First-principles data

With DFT (PBEsol), we obtain for an As-for-P substitution (As_P) (next to 4 Sc, 4 Ti and 1 Zr) in ScZrTi2P2 in #107 (1 of 10 replaced) a substitution energy of 0.54 eV.
With TM, we obtain for KAu3Sn3 in #59 a density of states within about 0.4 eV of the Fermi level of 0.340 states/eV per atom.
Calculations on InGa4P5 in #160 with hybrid DFT (HSE06) yield a computed band gap of 2.02 eV.
Calculations on a (101) slab of SrGa6 in #125 (4.8 Å slab) with HISS (remark: doubtful: the cells may differ in a second way, such as a distortion that only some of them made, so their differences needn't come from the stated change) yield a work function of 3.33 eV.
With TM, we obtain for a neutral C vacancy in ZrNb3CN3 in P3m1 (32-atom cell, from the pure elements) (remark: doubtful: it includes the strain energy of another functional's geometry) a formation energy of 1.56 eV.
Calculations on the (110) surface of Nb5Cu in P4/mmm (7.0 Å film) with PET-OMat-S (machine-learned potential) yield a surface energy of 2.08 J/m².
With r2SCAN+SOC, we obtain for a (11-20) slab of Ga4N3P in #160 (6.7 Å slab) an ionization energy of 5.35 eV.
With hybrid DFT (HSE06), we obtain for the (010) surface of Ti5In in Amm2 (8.8 Å film) a density of states within about 0.2 eV of the Fermi level of 0.630 states/eV per atom.
With DFT (PBEsol), we obtain for a (110) slab of CaLaZnIn in #216 (10.7 Å slab) a work function of 3.34 eV.
With r2SCAN+rVV10, we obtain for Si substituting for Ga in Co5Ni2Ga in Amm2 (1 in 4) a density of states within about 0.4 eV of the Fermi level of 0.777 states/eV per atom, a spin polarisation near the Fermi level of -59.21 %, a net spin moment of the cell of 38.53 μB and a largest spin moment on one atom of 1.982 μB.
With DFT (r2SCAN), we obtain for orthorhombic antiperovskite Ba3GeO a lattice constant a of 7.644 Å, a lattice constant b of 10.77 Å, a lattice constant c of 7.548 Å, a density of 5.352 g/cm³, a mean distance to the nearest neighbour of 2.859 Å and a shortest distance between two atoms of 2.744 Å. In experiments on Ba3GeO (Pnma), a = 7.592, b = 10.732, c = 7.559 Å (orthorhombic inverse perovskite, ceramic, 300 K, powder XRD, on the paper's own axes).
With WC, we obtain for the (100) surface of SrAgTaS4 in P21/m (11.8 Å film) an ionization energy of 5.80 eV.
With DFT (r2SCAN), we obtain for a (110) slab of Ba3LaO4 in #31 (11.5 Å slab) a surface energy of 0.25 J/m².
Calculations on a (100) slab of YbNi2P2 in #139 (5.8 Å slab) with hybrid DFT (HSE06) yield a density of states within about 0.2 eV of the Fermi level of 0.363 states/eV per atom.
With DFT (r2SCAN), we obtain for Hg5S3Se2 in #5 a formation energy of -0.24 eV per atom.
With sX-LDA, we obtain for the (001) surface of RhAsS in P213 (11.5 Å film) a computed band gap of 0.66 eV. In experiments on bulk RhAsS (phase not stated), the band gap is 1.2 eV.
With DFT (r2SCAN), we obtain for Ti2Mo3Si3 in #15 a density of states within about 0.4 eV of the Fermi level of 0.586 states/eV per atom.
Calculations on a (100) slab of KNaNbOF5 in #129 (11.9 Å slab) with SevenNet-l3i5 (machine-learned potential) yield a surface energy of 0.26 J/m².
With hybrid DFT (HSE06), we obtain for a (010) slab of Ca2Pd2Bi in #15 (8.5 Å slab) a work function of 3.49 eV.
With GFN1-xTB (tight binding), we obtain for Ga2AlP3 in #119 a volume of 22.1 Å³ per atom.
With DFT (r2SCAN), we obtain for a neutral Cu vacancy defect (v_Cu) in Cu2Al5 in #166 (simulation box of 49 atoms) a mean outward shift of the defect site's first shell of neighbours of -0.002 Å and a largest shift of a host atom of 0.051 Å.
Calculations on a (110) slab of LaScPd2 in #123 (7.2 Å slab) with DFT (PBEsol) yield a work function of 3.09 eV.
With DSH, we obtain for AlSCl in P21/m a computed widest gap near the Fermi level of 6.418 eV and a computed gap between filled and empty levels of 6.418 eV.
Calculations on MgTaRuIr in #216 with DFT (PBEsol) (remark: without LO-TO splitting) yield a highest zone-center phonon of 335 cm⁻¹.
Calculations on a (001) slab of Co5Pt2 in #12 (11.4 Å slab) with DFT (PBEsol) yield a work function of 4.70 eV.
Calculations on a Br-for-Si substitution (Br_Si) in hexagonal chromium disilicide (1 of 18 replaced) with r2SCAN+rVV10 (remark: doubtful) yield a substitution energy of 5.76 eV.
Calculations on an As-for-Si substitution (As_Si) in Ca2Pt6Si3 in #157 (1 of 9 replaced) with PET-OMat-S (machine-learned potential) yield a substitution energy of 0.61 eV.
With DFT (r2SCAN), we obtain for neutral interstitial As (As_i) in AuAsTe in #2 (simulation box of 30 atoms) a density of states within about 0.4 eV of the Fermi level of 0.334 states/eV per atom.
Calculations on Sc3Ge2 in R-3 with r2SCAN+SOC yield a density of states within about 0.4 eV of the Fermi level of 0.642 states/eV per atom.
Calculations on a (100) slab of Hf2TiCrN4 in #119 (6.6 Å slab) with DFT (PBEsol) yield a surface energy of 1.43 J/m².
With DFT (PBEsol), we obtain for a (110) film of Sr3Pd2Ge4 (about 8 Å thick (on the ordered crystal's own axes)) a lattice constant a of 6.317 Å, a lattice constant b of 8.836 Å, a mean distance to the nearest neighbour of 2.634 Å and a height between the outermost atoms of 6.376 Å.
With MACE-MPA-0 (machine-learned potential), we obtain for K5RbAu2Br4 in #5 a formation energy of -1.34 eV per atom.